Computed values

Experiment gives Sr3In11 (Immm) a volume of 28.10 Å³/atom (170 K, diffraction). We ran r2SCAN on Sr3In11 (space group Immm) and found that its V/N is 28.5 Å3/atom.

When PSScSe₃ (space group P1̄, No. 2) is calculated with r²SCAN+rVV10, the enthalpy of formation is -0.92 eV/atom.

When Ruddlesden-Popper F₇K₃Mn₂ is calculated with r²SCAN+U, the largest on-site spin moment (sphere-integrated) is 4.22 μ_B.

When C16H6O10Ti2 (space group I4122) is calculated with r²SCAN+rVV10, the ⟨V_Bader⟩(Ti) is 7.0 Å3, the ⟨V_Bader⟩(H) is 6.3 Å3, the ⟨V_Bader⟩(C) is 9.4 Å3 and the ⟨V_Bader⟩(O) is 15.9 Å3.

When La2PdPtGe4 (space group Amm2) is calculated with r2SCAN, the unscreened plasma energy of the conduction electrons is 4.17 eV, the unscreened plasma energy (minimum over polarisation directions) is 2.84 eV, the lowest plasmon energy ħω_pl is 13.21 eV, the total solar absorptance of an opaque surface is 44 %, the visible light transmittance of a 10 nm film is 29 % and the width of the energy range where the principal components of Re ε differ in sign is 0.00 eV.

When GaNiRhV (space group F4̄3m, No. 216) is calculated with r2SCAN, the V magnetic moment is 1.39 μ_B, the Ni magnetic moment is 0.71 μ_B and the Rh magnetic moment is 0.13 μ_B.

We ran r2SCAN on Au₃BiSn₂ (space group P2₁/m, No. 11) and found that its density of states at the Fermi level with spin-orbit coupling is 0.43 per eV per atom.

When La₂O₆PuRb₃ (space group C2/m, No. 12) is calculated with r²SCAN+U, the dNN(Pu–O) is 2.40 Å, the dNN(La–O) is 2.46 Å and the dNN(Rb–O) is 2.96 Å.

When C₃KN₃O₄ (space group C2/m, No. 12) is calculated with r2SCAN, the electric field gradient Vzz at K is 1.82 ×10²¹ V/m², the asymmetry parameter of the electric field gradient at K is 0.34, the K quadrupolar coupling constant CQ (absolute value) is 2.66 MHz and the highest K NQR frequency is 1.36 MHz.

When CuKNa₄O₂Te (space group P4/mmm, No. 123) is calculated with r2SCAN, the average partial charge on potassium by Bader partitioning is 0.74 e, the average partial charge on sodium by Bader partitioning is 0.84 e, the average partial charge on copper by Bader partitioning is 0.25 e, the average partial charge on oxygen by Bader partitioning is -1.40 e and the average partial charge on tellurium by Bader partitioning is -1.57 e.

We ran r²SCAN+rVV10 on AsBrCl₂Sr₃ (space group P4/mmm, No. 123) and found that its V/N is 32.6 Å3/atom.

When Ca2MgAg3Sn4 (space group P-4m2) is calculated with r2SCAN, the V/N is 24.6 Å3/atom.

We ran r2SCAN on NiC₂N₄H₂ (nickel hydrogencyanamide) (space group Pnnm, No. 58) and found that its electric field gradient Vzz at Ni is -2.37 ×10²¹ V/m², its asymmetry parameter of the electric field gradient at Ni is 0.42, its Ni quadrupolar coupling constant CQ (absolute value) is 9.27 MHz, its highest Ni NQR frequency is 4.77 MHz, its electric field gradient Vzz at C is -3.26 ×10²¹ V/m² and its asymmetry parameter of the electric field gradient at C is 0.21.

When C₈H₆BrN (space group P1̄, No. 2) is calculated with r²SCAN+rVV10, the ΔE(VB1–VB2) is 0.07 eV.

We ran r2SCAN on IrLa₂Zn₃ (space group Cm, No. 8) and found that its rigidity modulus is 16.5 GPa, its Young's modulus of elasticity is 46.1 GPa, its Poisson's ratio ν is 0.39, its calculated density is 8.59 g/cm^3, its hydrostatic bulk modulus is 70.4 GPa and its universal elastic anisotropy index is 2.8.

We ran r2SCAN on Ca₄O₅Zn (space group I4, No. 79) and found that its r2SCAN-calculated gap in the absence of spin-orbit effects is 3.88 eV.